Calculations on B4 MgSe with HSE06@PBE yield a calculated minimum direct band gap of 3.439 eV. In experiments on MgSe (zinc blende, F-43m), the band gap is 4.05 eV (300 K).

With SevenNet-l3i5 (machine-learned potential), we obtain for CdHgAsCl [P3m1] (under 0.5 GPa pressure) a volume per atom of 31.4 Å3/atom.

Calculations on SnSi5Ge6 [Pm] with PET-OMat-S (machine-learned potential) yield a Voigt–Reuss–Hill shear modulus of 46.05 GPa, a Hill-averaged Young's modulus of 111.9 GPa, a VRH Poisson's ratio of 0.215, a H_V (empirical estimate) of 6.954 GPa, a speed of sound (longitudinal, polycrystalline) of 5.518 km/s and a polycrystalline transverse sound velocity of 3.327 km/s.

With PET-OMAD-S (machine-learned potential), we obtain for LuGa2AlO6 (lutetium gallium aluminum oxide) [Cm] (biaxially strained by -3% in the (001) plane) a volume per atom of 10.9 Å3/atom.

With GFN1-xTB (tight binding), we obtain for In4Ga3AlN8 [Pm] a volume per atom of 14.9 Å3/atom.

Calculations on ScInAlN3 (scandium indium aluminum nitride) [I4mm] with mBJ yield a calculated VBM–CBM gap of 1.65 eV.

Calculations on Li2NaSb (lithium sodium antimonide) [Fm-3m] (lattice parameters set to Li2NaBi values) with PET-OMAD-S+D3(BJ) (machine-learned potential) (remark: without LO-TO splitting) yield a highest-frequency Γ mode without LO–TO splitting of 297 cm-1.

Calculations on intermetallic Cu2NiAl [F-43m] (lattice parameters set to Cu2NiSn values) with PBE yield a calculated VBM–CBM gap of 0.00 eV.

With PBEsol, we obtain for Hf2VTiSi4 (hafnium vanadium titanium silicide) [Pm] a density of 7.710 g/cc, a mean nearest-neighbour distance of 2.496 Å, a lattice constant a of 5.055 Å, a b-axis lattice constant of 3.679 Å, a lattice parameter c of 6.579 Å and a ∠(a, c) of the conventional cell of 90.62 deg.

With LAK, we obtain for NdAlGe (neodymium aluminum germanide) [I4_1md] an average DOS within approximately ±0.2 eV of the Fermi level of 0.951 states/eV per atom, a spin polarisation near the Fermi level of 73.08 % and a largest atomic spin magnetic moment of 2.990 μB. Measurements on it find an ordered moment of 3.03 μB (tetragonal LaPtSi type, for Nd, 1.5 K, single crystal neutron diffraction).

With PBEsol, we obtain for CuAgCl2 (copper silver chloride) [P4/mmm] a softest optical mode frequency at q = 0 (negative if unstable) of -89.30 cm-1.

With GFN1-xTB (tight binding), we obtain for Mo6PbS8 (molybdenum lead sulfide) [R-3] (biaxially strained by -1.2% in the (0001) plane) an average DOS within approximately ±0.4 eV of the Fermi level of 0.611 states/eV per atom, a strain energy per atom of 2.508 meV atom⁻¹ and an average in-plane stress (tensile positive) of -1.806 GPa.